Simulation summary

NbS2, freestanding sheet, ε_biax = +6% in plane
functional: GGA-PBEsol
remark: without LO-TO splitting
highest zone-center phonon: 367 cm⁻¹

Zn3S2Te [I-4m2, no. 119], (001) in-plane biaxial strain of -1.5%
functional: r²SCAN
remark: without LO-TO splitting
highest zone-center phonon: 314 cm⁻¹

InScN2 [R-3m, no. 166], uniaxial strain ε = -3% along [0001]
functional: r²SCAN
remark: without LO-TO splitting
highest zone-center phonon: 611 cm⁻¹

AlScN2 [R-3m, no. 166], (11-20) in-plane biaxial strain of +2%
functional: PW91
remark: without LO-TO splitting
highest zone-center phonon: 646 cm⁻¹

Ga2AlAs3 [P3m1], +2.4% biaxial strain in the (0001) plane, other dimensions held
functional: GFN1-xTB (tight binding)
remark: without LO-TO splitting
highest zone-center phonon: 312 cm⁻¹

K3HI2 [P4/mmm, no. 123], same cell size and shape as Rb3HI2
functional: PBE+D3(BJ)
remark: without LO-TO splitting
highest zone-center phonon: 627 cm⁻¹

NaCl-type NaBr
functional: PBE+D3
remark: without LO-TO splitting
highest zone-center phonon: 126 cm⁻¹
observed: NaBr (Fm-3m): highest zone-centre phonon = 135 cm⁻¹ (film, far-infrared transmission)

Co2Pt4Ge3 [Amm2, no. 38]
functional: PET-OMat-S (machine-learned potential)
remark: without LO-TO splitting
highest zone-center phonon: 259 cm⁻¹

wurtzite LiF [P63mc, no. 186]
functional: GGA-PBEsol
remark: without LO-TO splitting
highest zone-center phonon: 531 cm⁻¹
observed: LiF (Fm-3m): highest zone-centre phonon = 305.2 cm⁻¹

Bi2ZnGeO6 [R3, no. 146]
functional: GGA-PBEsol
remark: without LO-TO splitting
highest zone-center phonon: 650 cm⁻¹

wurtzite MgO [P63mc, no. 186], (10-10) in-plane biaxial strain of +1%
functional: PET-OMAD-S (machine-learned potential)
remark: without LO-TO splitting
highest zone-center phonon: 522 cm⁻¹
observed: unstrained MgO (rocksalt, Fm-3m): highest zone-centre phonon = 396 cm⁻¹ (single crystal, 300 K, infrared spectroscopic ellipsometry)

Al3Ga4As7 [R3m, no. 160], R3m ordering, 14% unlike pairs
functional: GFN1-xTB (tight binding)
remark: without LO-TO splitting
highest zone-center phonon: 357 cm⁻¹